Computed values

HSE06 run on Zr5RuFe4 (P4/mmm, no. 123) finished: net magnetic moment = 0.3 μB/atom
HSE06 run on Sc3Te2Se2 (001) (C2/m, no. 12), 13.6 Å thick film finished: density of states within about 0.2 eV of the Fermi level = 0.287 states/eV per atom
HSE06 run on Mg6Ir2Rh, (0001) surface slab, around 8 Å in thickness, indices relative to the ordered structure's axes, outermost Mg exchanged for Hg finished: work function = 4.1 eV
LDA run on In6GaN7 (R-3, no. 148), point defect V(In)^×, vs. pure elements, 28 atoms/cell (remark: doubtful: it includes the strain energy of another functional's geometry) finished: formation energy = 3.6 eV
r2SCAN run on β-cristobalite-type GeO2 (I-42d), (110) surface, 5.4 Å film finished: mean distance to the nearest neighbour = 1.695 Å, distance between the film's outermost nuclei = 4.874 Å, shortest distance between two atoms = 1.629 Å
PBEsol run on cesium tetrafluoroantimonate(III) (CsSbF4) (C2, no. 5), (100) face, 11.3 Å thick film finished: electron affinity = 2.4 eV
DD-RSH-CAM run on ScIn4N5 (Cm), Al substituting for In (site 4 of 4), 1 in 12 finished: calculated widest gap near the Fermi level = 1.723 eV, calculated gap between filled and empty levels = 1.723 eV
r²SCAN+SOC run on Zr5Se4 (110) (I4/m, no. 87), 7.3 Å thick film finished: work function = 3.5 eV
r²SCAN+D3(BJ) run on WReS4 (Cm, no. 8), freestanding sheet, 1-layer slab finished: cleavage energy = 0.5 J/m2
r2SCAN run on K4AuCuAsP (Cm) finished: transverse speed of sound in a polycrystal = 1.794 km/s, elastic Debye temperature = 197.0 K
PBEsol run on MnB2 (P6/mmm) (remark: not the ground state) finished: density of states within about 0.4 eV of the Fermi level = 0.362 states/eV per atom, spin polarisation near the Fermi level = -3.01 %, largest spin moment on one atom = 1.707 μB; vs measured: ordered moment 2.6 μB (for Mn, by neutron diffraction)
PBEsol run on silver gallium sulfide (AgGaS2) (Fdd2, no. 43) (remark: doubtful: it relaxed to a cell whose proportions differ from the given one's by over 8%) finished: volume = 21 Å³/atom; vs measured: AgGaS2 (I-42d): volume 21.30 Å³/atom (diffraction)
HSE06 run on In5GaP2Sb4 (Pmm2, no. 25), point defect Cd(In) (site 4 of 5), 1/10 substitution (remark: doubtful: it includes the strain energy of another functional's geometry) finished: substitution energy = 0.7 eV
PBEsol run on WTi5C4Si2 (P3m1, no. 156), point defect V(Ti)^× (site 3 of 5), 48 atoms per supercell finished: density of states within about 0.4 eV of the Fermi level = 0.304 states/eV per atom
PET-OMat-S (machine-learned potential) run on Pd7AuAl8 (Cm, no. 8) finished: bulk modulus = 114 GPa
r2SCAN run on YScN2 (10-10) (R-3m, no. 166), 5.7 Å thick film finished: work function = 3.4 eV
HSEsol run on CoZnO2 (Pc, no. 7), point defect Co(Zn)^×, 32 atoms per supercell finished: net spin moment of the cell = 3 μB, largest spin moment on one atom = 2.440 μB
PET-OMAD-S (machine-learned potential) run on HfZr4TiSi4 (P4/m), neutral Zr vacancy, 30-atom cell, from the pure elements finished: formation energy = 4.2 eV
r2SCAN run on Co2Al5 (P6_3/mmc, no. 194), point defect Rh(Co) (6-fold site), 1/8 substitution finished: substitution energy = -0.9 eV
optB86b-vdW run on ordered WGe0.8Si1.2 (I4mm, no. 107) (remark: doubtful: it includes the strain energy of another functional's geometry) finished: formation energy = -0.1 eV/atom
PBEsol run on SrY2Ag2Al7 (C2/m), neutral Y-on-Ag antisite, 36-atom cell, from the pure elements finished: formation energy = 1.3 eV
r²SCAN+rVV10 run on Fe2Co3Ga (10-10) (P-3m1, no. 164), 10.3 Å thick film (remark: doubtful: it includes the strain energy of another functional's geometry) finished: surface energy = 3.0 J/m2
r2SCAN run on Sc6Au5Ag (Cmmm, no. 65) finished: formation energy = -0.8 eV/atom
LDA run on Mg2NiSi (11-20) (P6_3/mmc, no. 194), 8.2 Å thick film finished: work function = 4.1 eV